compound, symmetry, system, method, remark, result, expt.
Zr₂PbO₂, I4/mmm, "neutral vacant Pb site, simulation box of 25 atoms", r2SCAN, -, DOS within ~0.4 eV of EF 0.436 states/eV per atom, -
Ti₂Sn (001), Cmcm, 4.4 Å thin film, r2SCAN+D3(BJ), -, DOS within ~0.2 eV of EF 1.380 states/eV per atom, -
TaSi₄C₅, P3m1, -, r2SCAN-L, -, DOS within ~0.4 eV of EF 0.190 states/eV per atom, -
beta-TaNO, P21/c, "(100) surface, 14.7 Å film", WC, -, electron affinity χ 4.98 eV, -
HfRe₃S₄Te₄, R3m, "neutral vacant S site (next to 1 Hf and 2 Re), simulation box of 24 atoms", r2SCAN, -, mean outward displacement of first-shell atoms from the defect site -0.074 Å; maximum displacement of a host atom from its unrelaxed position 0.168 Å, -
Ni, Fm-3m, "W substituting for Ni, 6.25% W", PBEsol+DMFT, -, largest persistent d-electron local moment in the paramagnet 0.308 μB; largest equal-time local magnetic moment of any d shell 1.035 μB, -
SrCaMgPAs, Cmc21, "neutral As vacancy, 60-atom cell", r2SCAN+rVV10, -, calculated widest gap in the density of states around EF 1.036 eV; calculated gap between the highest occupied and lowest unoccupied levels 0.000 eV, -
Mg₂SeI₂, R-3m, -, r2SCAN+rVV10, doubtful: it includes the strain energy of another functional's geometry, formation energy -1.45 eV atom⁻¹, -
YPtNi (10-10), P-62m, 17.6 Å thin film, PET-OMat-S (machine-learned potential), -, surface energy σ 1.46 J/m², -
NbSiSe, P4/nmm, "Ga at the Si position, 1 in every 8 substituted", rev-vdW-DF2, doubtful: it includes the strain energy of another functional's geometry, energy of substitution 0.45 eV, -
LaCoGe3, I4mm, -, r2SCAN, -, length of lattice vector a 4.341 Å; cell parameter along the c axis 9.853 Å, "a = 4.351, c = 9.872 Å (tetragonal BaNiSn3 type, 300 K, powder X-ray diffraction)"
Sc2IrInO8, Cmmm, "neutral O vacancy (next to 1 In and 2 Sc), 24-atom cell, from the pure elements", HSE06, doubtful: it includes the strain energy of another functional's geometry, E_f 0.50 eV, -
Zr₂Sb (100), I4/mmm, 6.1 Å thin film, HSE06, -, electron work function 3.49 eV, -
Ba₂SbSnP (100), P2₁/m, 7.4 Å thin film, PET-OMAD-S (machine-learned potential), -, surface energy σ 0.24 J/m², -
RhPt₈Al₂ (100), C2/m, 13.3 Å thin film, r2SCAN+SOC, doubtful: it includes the strain energy of another functional's geometry, surface energy σ 2.01 J/m², -
Ta₂Nb₂As₅P₃, Cm, "neutral vacant P site (next to 3 As, 3 Nb and 2 Ta), pure-element reservoirs, 36-atom supercell", r2SCAN, -, E_f 2.74 eV, -
La₂PtPd₃Al₄, P-4m2, "Ga at the Al position (site 2 of 3), 1 in every 16 substituted", PBEsol, -, DOS within ~0.4 eV of EF 0.731 states/eV per atom, -
InGa₂AlSe₆, C2/c, -, r2SCAN, -, formation energy -0.70 eV atom⁻¹, -
WMoVSe₆, Cm, -, PBEsol+DMFT, -, largest persistent d-electron local moment in the paramagnet 0.488 μB; largest equal-time local magnetic moment of any d shell 1.853 μB; quasiparticle mass renormalisation 1.337, -
Ba₂AuIn₃Al₄, P-4m2, "neutral N interstitial, simulation box of 30 atoms", GAM, -, DOS within ~0.4 eV of EF 0.361 states/eV per atom, -
MgCd₂Zn₃O₆, P31m, -, SevenNet-0 (machine-learned potential), -, V/N 13.8 Å³ per atom, -
AgCd2AlO4, I-42m, "(100) surface, 10.1 Å film", LDA, -, ionization potential (IP) 6.78 eV, -
CoNiGe, -, "(10-10) film, about 11 Å thick (on the ordered crystal's own axes), with Ir for the outermost Co", PBEsol, -, DOS within ~0.2 eV of EF 1.037 states/eV per atom; spin polarization near the Fermi level -13.61 %; largest local magnetic moment (spin contribution) 0.607 μB, -
Pt2Pd7, P-31m, "neutral Pd vacancy (next to 10 Pd and 2 Pt), 27-atom cell, Pd-rich", PBEsol, -, E_f 1.39 eV, -
Sc₂AgAuSn₂S₈, Imm2, -, r2SCAN, -, V/N 22.1 Å³ per atom, -
RuTlOCl₄, -, "neutral vacant Tl site in a sheet, simulation box of 28 atoms", HSE06, -, electron work function 7.21 eV, -
ordered InTe₀.₅Se₀.₅, P-3m1, "atomically thin sheet, 2 monolayers", HSE06+D3, -, ionization potential (IP) 5.95 eV, -
SrMgGe₃ (001), Cmcm, 4.0 Å thin film, HSEsol, doubtful: it includes the strain energy of another functional's geometry, surface energy σ 0.78 J/m², -
Ni₅SiAs, P4/mmm, -, r2SCAN, -, length of lattice vector a 3.577 Å; cell parameter along the c axis 6.329 Å; volumetric mass density 8.128 g/cm^3; mean NN distance 2.370 Å; mean Si–neighbor distance (12 nearest neighbors) 2.465 Å, -
CaYPt₂, Fm-3m, -, HSE06, -, DOS within ~0.2 eV of EF 0.380 states/eV per atom; avg. Fermi velocity vF 9.293 10⁵ m/s, -
Ba₄Cu₂O₄IClBr₂, Amm2, -, r2SCAN, -, formation energy -2.20 eV atom⁻¹, -
NiZnAs, F-43m, "neutral Ni-on-As antisite, pure-element reservoirs, 24-atom supercell", PBEsol, -, E_f 1.66 eV, -